DFT results

Compound  Space group  System  Theory  Volume [Å³/atom]  measured
hexagonal Ni₂In  P6₃/mmc  at 6 GPa  DFT (PBEsol)  13.0  Ni2In (P63/mmc) at ambient pressure: volume = 13.56 Å³/atom (diffraction)